Calculated properties

crystal; symmetry; measured; method; volume [Å³/atom]
ScAgZn4; F-43m; -; r²SCAN; 15.8
triclinic PuPbAg2Br8; #2; -; r2SCAN+rVV10; 31.1
orthorhombic Ga4IrRuY2; #38; -; r²SCAN; 18.2
triclinic AgSBr3; #2; -; r2SCAN+rVV10; 27.5
CaNiAuSi2; I-4m2; -; r²SCAN; 17.0
monoclinic Pu2NaRbBr8; #10; -; r2SCAN+rVV10; 36.0
SrCa2Ga; Pnma; -; r²SCAN; 35.8
Ba2NbMoO6; Fm-3m; -; r2SCAN+U; 13.9
FeNiSb6; C2/m; -; r²SCAN; 23.5
monoclinic V2MnMgO6; #8; -; r2SCAN+U; 12.6
trigonal MgCu2S2; #164; -; r²SCAN; 15.4
monoclinic Y4SiSe2S; #10; -; r²SCAN; 23.7
hexagonal Pt4SrB; #191; -; r²SCAN; 16.7
monoclinic AlPd8Sb2; #12; -; r²SCAN; 16.3
tetragonal Cu2BaGeS4; #121; Cu2BaGeS4 (P31): volume = 21.65 Å³/atom (diffraction); r²SCAN; 21.4
orthorhombic Co2MnLa; #59; -; r²SCAN; 19.3
Au4Ga2Sn5; C2/m; -; r²SCAN; 22.5
orthorhombic SnAl2S4; #66; -; r²SCAN; 22.7
Sc3Pd4In4; Immm; -; r²SCAN; 19.7
triclinic C16H16Cl2GaNO3; #2; -; r2SCAN+rVV10; 10.1
monoclinic Nb2SrCs2O7; #12; -; r²SCAN; 16.3
tetragonal Co2TeO6; #136; -; r2SCAN+U; 9.6
hexagonal Al2IrZr6; #189; -; r²SCAN; 20.9
monoclinic CrGa2InSe6; #15; -; r²SCAN; 23.8
monoclinic C16H12N6O2; #14; -; r2SCAN+rVV10; 9.4
orthorhombic MnMg2N3; #36; -; r²SCAN; 11.7
LiAm3TaO6; R-3c; -; r²SCAN; 13.7
Hf2S3; C2/m; -; r²SCAN; 19.8
Cs3Re4O4(PO4)3; P-43m; -; r²SCAN; 17.5
monoclinic Ag2YCl5; #15; -; r2SCAN+rVV10; 25.0
MgAg4Al3; C2/m; -; r²SCAN; 16.9
monoclinic Ir2RhBa8; #12; -; r2SCAN+rVV10; 45.2